Crystal  Space group  Method  Atomic volume [Å^3/atom]  experimental value
Ag3CuDyLi3  P4mm, no. 99  r²SCAN  17.0  -
Au6CaGe2  P4/mmm, no. 123  r²SCAN  19.2  -
Co2TiSi2  I4/mmm, no. 139  r²SCAN  12.6  -
Zr2Y2Te5  P-3m1, no. 164  PBE  30.0  -
AuRa2Sb  Fm-3m, no. 225  r²SCAN  38.1  -
AgCdI3  Cc  HSE06  41.6  -
MnCl2  P42/mnm  r2SCAN+rVV10  22.0  -
AgNa7  Fm-3m, no. 225  r²SCAN  31.7  -
WTaSe2S2  P-6m2, no. 187  r²SCAN  21.1  -
CdLuCCl  P-3m1, no. 164  r2SCAN+D4  18.8  -
Ni3InPbS2  R-3m  r²SCAN  17.1  -
CuSi2P2  P1, no. 1  r²SCAN  17.8  -
AlLiCs2Cl6  Fm-3m, no. 225  r2SCAN+rVV10  24.9  -
CrAlLi6O4F4  P2/m, no. 10  r2SCAN+U  8.2  -
Ca4PdAs2  Cmmm  r2SCAN+rVV10  30.4  -
AuAgRb2Br6  C2/m, no. 12  r2SCAN+rVV10  31.9  -
Tc3Ti  Fm-3m, no. 225  r²SCAN  14.5  -
half-Heusler IrHfSb  -  r²SCAN  20.8  -
ScKS2  R-3m, no. 166  r²SCAN  23.1  volume 22.76 Å³/atom (292 K, diffraction)
MgLi4P2  R3m, no. 160  HSE06  15.0  -
GeOSe  Cmc21, no. 36  r2SCAN+rVV10  20.9  -
PbAu2C4N4  I4/mmm, no. 139  r2SCAN+rVV10  17.2  -
BiTh  Fm-3m, no. 225  r2SCAN+rVV10  33.7  -
KTa4O9F3  P213  r²SCAN  17.4  -